First-principles data

- ordered GeS₀.₂Te₀.₈ [Cm], (010) facet, 4.2 Å thick: DFT-LDA ionization potential 4.97 eV
- Mg₃Cd₃S₃Te₂Se [P31m], (101̄0) facet, 6.5 Å thick: RPBE ionization potential 5.70 eV
- cadmium chloride, 2D slab: GGA-PBEsol ionization potential 7.92 eV
- SrZrBi₂ [R3̄m], (112̄0) facet, 8.6 Å thick: GGA-PBEsol ionization potential 3.72 eV
- rhombohedral aluminum carbide, (112̄0) facet, 8.4 Å thick: GGA-PBE ionization potential 4.76 eV
- lead sulfide, (001) slab, around 12 angstroms thick, outermost lead swapped out for tin: rVV10 ionization potential 4.66 eV
- PtPdSe2S2 [Pc], sheet, 2 layers: HSE06@PBE ionization potential 5.72 eV
- BaZnAsF [P4/nmm], (100) facet, 8.4 Å thick: GGA-PBEsol ionization potential 3.62 eV
- zinc-blende beryllium sulfide [F4̄3m], (110) facet, 10.3 Å thick: HSE06@PBE ionization potential 7.12 eV
- hexagonal La2O3 [P-3m1], (0001) surface, 18.1 Å film: DFT-LDA ionization potential 5.77 eV
- Ga6TeS5, sheet: GGA-PBE (remark: doubtful) ionization potential 6.18 eV
- ordered Sn₀.₅Ge₀.₅Bi₂Te₄ [C2/m], 2D slab, 2 ML: DFT-LDA ionization potential 4.96 eV
- SnCSi [P3m1], (112̄0) facet, 3.6 Å thick: GGA-PBEsol ionization potential 5.14 eV
- InGaSSe [R3m], sheet, 3 layers: optB86b-vdW (remark: doubtful) ionization potential 5.05 eV
- Mg₂CdO₃ [Immm], (010) facet, 6.7 Å thick: PBE0@PBE ionization potential 6.63 eV
- SnGe [P63mc], (10-10) surface, 3.7 Å film, hydrogen-capped: r2SCAN meta-GGA ionization potential 4.97 eV
- In₂PBr [Pmn2₁], 2D slab, 2 ML: HSE06@PBE (remark: doubtful: the k-points may have missed a band edge, or a crossing of bands) ionization potential 5.91 eV
- magnesium germanium nitride [P3m1], (112̄0) facet, 6.5 Å thick: PBE+D3(BJ) ionization potential 4.91 eV
- gallium(III) selenide, (010) slab, around 12 Å in thickness: GGA-PBEsol ionization potential 5.40 eV
- Ge2SSe [P21/m], sheet, 3 layers: DFT-LDA ionization potential 4.63 eV [lab value: Ge2SSe (alloy, Pnma): ionisation energy = 5.6 eV (XPS)]
- wurtzite gallium antimonide, (101̄0) facet, 3.7 Å thick: r2SCAN meta-GGA ionization potential 5.15 eV [lab value: GaSb (F-43m): ionisation energy = 4.8 eV (photoemission threshold)]
- vanadium dioxide(R), (001) facet, 5.7 Å thick: PBE+U ionization potential 6.17 eV
- BaBiO2Br [I4mm], (100) surface, 6.1 Å film: GGA-PBE ionization potential 4.67 eV
- SnGeSe4, sheet: PBE+D3 ionization potential 5.81 eV
- InGaAlAs3 [P3m1], (11-20) surface, 8.3 Å film: rVV10 ionization potential 5.16 eV
- niobium nitride [I4₁md], (110) facet, 17.5 Å thick: GGA-PBEsol ionization potential 2.96 eV
- germanium telluride [Pnma], (100) facet, 6.0 Å thick: PBE+SOC ionization potential 4.09 eV
- BaGa₂As₂ [P2₁/c], (010) facet, 5.1 Å thick: GGA-PBE ionization potential 3.41 eV
- ordered Ge₀.₂Si₀.₈ [C2/m], (100) facet, H-terminated 5.6 Å slab: GGA-PBE ionization potential 5.13 eV
- TiAsCl [P3m1], 2D slab, 1-layer-thick film: HSEsol (remark: doubtful) ionization potential 5.41 eV
- α-quartz SiO2 [P3221], (0001) surface, 9.1 Å film: PBEsol+D3 ionization potential 8.37 eV [lab value: SiO2 (amorphous): ionisation energy = 9.4 eV]
- Mg₃Se₂S [Cmc2₁], (010) facet, 3.6 Å thick: GGA-PBEsol ionization potential 6.24 eV